We ran DFT-r2SCAN on YLuO3 [R-3c] and found that its hole effective mass (harmonic mean over directions) is 0.927 m_0. We ran HSEsol on ScAl2N3 [P63mc] (+2.25% shear strain between [1-100] and [11-20]) and found that its computed min. direct gap is 4.496 eV. When AsFe2SbO6 [R3m] is calculated with DFT-PBE (remark: not the ground state), the cell volume per atom is 14 Å^3/atom. We ran DFT-PBEsol on Ge3Si3N8 [P-6] (+2.4% biaxial strain in the (0001) plane, other dimensions held) (remark: without LO-TO splitting) and found that its highest Γ-point phonon frequency is 920 cm^-1. We ran mBJ on In4P2AsSb [Pm] (+1.5% uniaxial strain along [001]) (remark: doubtful: the gap is so narrow that the bands may be crossed or inverted) and found that its computed VBM–CBM gap is 0.1 eV. We ran DFT-PBE on K2RbBiCl6 [Fm-3m] and found that its ΔHf is -1.6 eV atom⁻¹. We ran DFT-PBEsol on HfCoNiSi2 [I-4m2] (+2.4% biaxial strain in the (110) plane) and found that its length of lattice vector a is 3.709 Å, its lattice constant c is 9.885 Å, its ρ_calc is 8.612 g/cm³, its nearest-neighbor distance averaged over all atoms is 2.375 Å, its shortest Si nearest-neighbour distance is 2.263 Å and its longest center-to-vertex distance in the Si coordination polyhedron is 2.347 Å. When rock-salt HfN is calculated with WC, the cell volume per atom is 11 Å^3/atom. Measurements on it find a volume of 11.53 Å³/atom (diffraction). When zinc-blende InP (+2% uniaxial strain along [111], other dimensions held) is calculated with RPBE, the effective mass of electrons is 0.03 m_0. In experiments on unstrained InP (F-43m), the electron mass is 0.077 m_e (at Γ). We ran MACE-MPA-0 (machine-learned potential) on a free-standing 2D crystal of HfVS4 (+1.6% uniaxial strain in its plane, at right angles to a shortest lattice vector, other dimensions held) and found that its strain energy per atom is 1.853 meV/atom and its σ2D (uniaxial, tensile positive) is 1.052 N/m. When Cs4HfGeCl12 [R-3m] is calculated with DFT-PBEsol, the cell volume per atom is 30 Å^3/atom. When In6AlSb2As5 [Cm] is calculated with DFT-PBEsol, the ΔHf is -0.2 eV atom⁻¹.